Computed values

SevenNet-l3i5 (machine-learned potential) run on monoclinic Mg3Zn3Se2Te4 (space group Cm) finished: K0 = 41 GPa
HSE06+D3(BJ) run on triclinic C12H14N4O6Zn (space group P-1), under 2 GPa pressure finished: electron effective mass = 1.52 mₑ
B1WC run on SnSeO (space group P31), +1% biaxial strain in the (0001) plane, other dimensions held finished: calculated smallest direct gap = 2.283 eV
DFT-HSE06 run on ZnO (space group R3m) finished: calculated band-gap energy = 2.4 eV; vs lab value: ZnO (P63mc): band gap 3.4 eV (0 K)
DFT-r2SCAN run on Ba2RuPbS6 (space group P4/mmm) finished: cell volume per atom = 25 Å^3/atom
DFT-r2SCAN run on rhombohedral CrLa2MgO6 (space group R-3), under biaxial strain of +0.8% in the (0001) plane finished: density of states within about 0.2 eV of the Fermi energy = 0.512 states/eV per atom, spin polarization P close to the Fermi level = 100 %, maximum atom-resolved spin moment = 2.050 μB, elastic strain energy = 1.456 meV per atom, mean in-plane stress (negative in compression) = 2.706 GPa
DFT-PBEsol run on rhombohedral CrMgBr6 (space group R-3) finished: cell volume per atom = 25 Å^3/atom
MS-B86bl run on orthorhombic Cu2ZnSnS4 (copper zinc tin sulphide) (space group Ama2) (remark: doubtful: it includes the strain energy of another functional's geometry) finished: E_form = -0.3 eV per atom; vs lab value: Cu2ZnSnS4 (I-4): formation enthalpy -468 kJ/mol (at 298 K, by reaction calorimetry from simple sulphides)
DFT-r2SCAN run on tetragonal ordered Mg0.5Cd0.5TlF3 (space group P4/mmm), under 6 GPa pressure finished: calculated band-gap energy = 4.0 eV
OFR2 run on cubic AuNi4Ti (space group F-43m) finished: density of states within about 0.2 eV of the Fermi energy = 0.635 states/eV per atom
DFT-PBEsol run on cubic CuFe3N (space group Pm-3m) finished: single-crystal elastic constant C44 = 87.93 GPa, maximum atom-resolved spin moment = 1.564 μB, VRH Poisson's ratio = 0.295, longitudinal sound velocity vl (polycrystalline) = 6.372 km s⁻¹, transverse wave speed cT in a polycrystalline solid = 3.437 km s⁻¹, elastic Debye temperature θD = 529.1 K
DFT-r2SCAN run on Na2BiFeO4 (space group P2/m), on the lattice of Na2TlFeO4 finished: maximum atom-resolved spin moment = 4.006 μB
HISS run on trigonal PtCoF6 (space group P-31c) finished: magnetization M = 0.4 μB/atom
DFT-PBEsol run on MoRuCo (space group Amm2) finished: density of states within about 0.2 eV of the Fermi energy = 0.989 states/eV per atom
DFT-r2SCAN run on La2Ni4ZnGa3 (space group P-4m2), -1.2% uniaxial strain along [110] finished: average transverse strain = 0.611 %
DFT (LDA) run on TaP (space group Cmcm) finished: cell volume per atom = 15 Å^3/atom
DFT-PBEsol run on tetragonal Pt2PuSi2 (space group P4/nmm), under biaxial strain of +1% in the (001) plane (remark: not the ground state) finished: density of states within about 0.2 eV of the Fermi energy = 2.222 states/eV per atom, spin polarization P close to the Fermi level = 78.99 %, maximum atom-resolved spin moment = 4.945 μB, elastic strain energy = 1.779 meV per atom, mean in-plane stress (negative in compression) = 1.641 GPa
PET-OMAD-S (machine-learned potential) run on monoclinic HgPb5Se6 (space group C2/m) finished: lowest zone-center optical phonon frequency (negative if imaginary) = 23.22 cm⁻¹
r2SCAN+D3(BJ) run on trigonal SnO2 (tin(IV) oxide) (space group P-3m1) finished: density ρ = 6.280 g/cm3, nearest-neighbor distance averaged over all atoms = 2.094 Å, cell parameter a = 3.196 Å, lattice parameter c = 4.506 Å, average of the 3 shortest interatomic distances from the O site = 2.094 Å; vs lab value: SnO2 (P42/mnm): density 7 g/cm³ (288 to 298 K)
PET-MAD-S 1.6 (machine-learned potential) run on rhombohedral ordered CdS0.4Se0.2Te0.4 (space group R-3m) finished: E_form = -0.6 eV per atom
PBEsol+DMFT run on trigonal CoPbLiH6 (space group P3m1) finished: largest local d moment surviving at long times in the paramagnet = 0.000 μB, largest instantaneous d-electron local moment = 1.232 μB
DFT-r2SCAN run on CsRbCdNiF6 (space group F-43m), spins alternating (001) planes finished: magnetization M = 0.0 μB/atom
r2SCAN+rVV10 run on trigonal IrTeBr (space group P3m1) finished: E_form = -0.4 eV per atom
SOGGA11 run on monoclinic PbSnPd6Zn4 (space group C2/m), fixed Mg4Pd6SnPb cell finished: density of states within about 0.4 eV of the Fermi energy = 0.412 states/eV per atom